First-principles data

Calculations on VNi (P21/m) (-0.8% uniaxial strain along [010]) with HSE06 yield a calculated band gap Eg of 0.0 eV.

With WC, we obtain for Hf3SnO8 (No. 215) a calculated band gap Eg of 4.0 eV.

With PBEsol+SOC, we obtain for La2NiAg (No. 123) a calculated band gap Eg of 0.0 eV.

Calculations on In2GaAl3As6 (No. 21) with GW (G0W0@r2SCAN) yield a calculated band gap Eg of 1.8 eV.

With r²SCAN, we obtain for Cd3SSeTe (No. 156) a calculated band gap Eg of 0.4 eV.

With optB86b-vdW+U+SOC, we obtain for TbCu2Al3 (No. 191) a calculated band gap Eg of 0.0 eV.

With HSE06, we obtain for CaSc2In3 (No. 10) a calculated band gap Eg of 0.0 eV.

With LDA, we obtain for Mo2ReSSe5 (No. 8) (-2.4% equibiaxial strain in (001)) a calculated band gap Eg of 0.0 eV.

Calculations on Mg5S3Te2 (No. 44) with HSE06 yield a calculated band gap Eg of 2.6 eV.

Calculations on RuCoNiAl3 (No. 156) with r²SCAN yield a calculated band gap Eg of 0.0 eV.

With PBEsol, we obtain for sodium bismuth disulfide (No. 166) (lattice fixed to that of CuBiS2) a calculated band gap Eg of 0.6 eV. In the lab, NaBiS2 (alloy, Fm-3m) shows a band gap of 1.4 eV (nanostructure, optical absorption).

With evGW0@r2SCAN, we obtain for GaAl4As4Sb (No. 44) a calculated band gap Eg of 1.8 eV.

With revPBE0, we obtain for PbSnS2 (No. 160) a calculated band gap Eg of 1.8 eV. In experiments on PbSnS2 (Pnma), the optical gap is 1.05 eV.

With DD-RSH-CAM, we obtain for ScBi2SbS6 (No. 1) a calculated band gap Eg of 2.4 eV.

With HSE06, we obtain for cubic perovskite caesium magnesium chloride (pressure: 1 GPa) a calculated band gap Eg of 5.6 eV. Measurements on CsMgCl3 (P63/mmc) at ambient pressure find a band gap of 8.5 eV.

Calculations on Li2GeMoN4 (No. 82) (+2% equibiaxial strain in (001)) with DD-RSH-CAM yield a calculated band gap Eg of 3.4 eV.